{"formula": "Sb2Se2Te", "case": "2D slab, +1.5% uniaxial strain in its plane, at right angles to a shortest lattice vector", "xc": "r2SCAN meta-GGA", "ionization energy [eV]": 5.7}
{"formula": "PbZnTe2", "sg": "No. 166", "case": "on the lattice of PbCdTe2", "xc": "WC", "remark": "doubtful", "density of states within about 0.2 eV of the Fermi level [states/eV per atom]": 0.170}
{"formula": "BAlP2", "sg": "No. 160", "xc": "r2SCAN meta-GGA", "electron effective mass [electron masses]": 0.32}
{"formula": "PbSnO2", "case": "2D slab, +4% biaxial strain in its plane", "xc": "GGA-PBE", "energy relative to the unstrained cell [meV/atom]": 19.78, "mean in-plane stress, positive in tension [N/m]": 1.989}
{"formula": "SrTaSbO6", "sg": "F-43m", "xc": "GW (G0W0@PBE)", "calculated smallest direct gap [eV]": 4.895}
{"formula": "Pb2HfZrO6", "sg": "No. 123", "case": "at 2 GPa", "xc": "HSE06@PBE", "calculated smallest direct gap [eV]": 3.511}
{"formula": "ordered FeS0.25Te0.75", "sg": "No. 25", "case": "+2% biaxial strain in the (100) plane", "xc": "r2SCAN meta-GGA", "density of states within about 0.2 eV of the Fermi level [states/eV per atom]": 0.634, "spin polarisation near the Fermi level [%]": 15.60, "largest spin moment on one atom [μB]": 2.630}
{"formula": "BiFeO3 (BFO)", "sg": "No. 161", "case": "-1% biaxial strain in the (10-10) plane", "xc": "r2SCAN meta-GGA", "magnetic moment [μB per atom]": 0.8, "observed": "BiFeO3 (perovskite): saturation moment per atom 0.01 μB (in a saturating field, 5 K, weak ferromagnetism of canted antiferromagnet, epitaxial film, SQUID magnetometry)"}
{"formula": "zincblende Si0.5Ge0.5", "case": "+1% uniaxial strain along [111]", "xc": "GGA-PBEsol", "remark": "without LO-TO splitting", "highest zone-center phonon [cm⁻¹]": 408, "observed": "Si0.5Ge0.5 (diamond-type random alloy, Fd-3m): highest zone-centre phonon 490 cm⁻¹ (film, 300 K, Raman scattering)"}
{"formula": "Ge (germanium)", "xc": "GGA-PBE", "shear modulus (Hill average) [GPa]": 44.01, "Young's modulus (Hill average) [GPa]": 105.8, "elastic constant C11 [GPa]": 103.3, "elastic constant C12 [GPa]": 37.06, "elastic constant C44 [GPa]": 53.25, "Poisson's ratio (Hill average)": 0.202, "observed": "shear modulus 56.46 GPa, Young's modulus 131.6 GPa (isotropic aggregate from single-crystal elastic data), C11 128.9 GPa (cubic, single crystal), C12 48.3 GPa (single crystal, 298 K), C44 66.8 GPa (diamond cubic, single crystal, 298 K, n-type, 45 ohm cm), Poisson's ratio 0.278 (cubic)"}
{"formula": "Ti3V5C4", "sg": "No. 156", "xc": "PET-OMat-S (machine-learned potential)", "formation energy [eV per atom]": -0.4}
{"formula": "shandite Co3InSnS2", "case": "-1.5% biaxial strain in the (11-20) plane", "xc": "HSE06 hybrid DFT", "remark": "doubtful: the step to a band edge, which was taken from another method's bands, may not hold here", "calculated smallest direct gap [eV]": 0.876}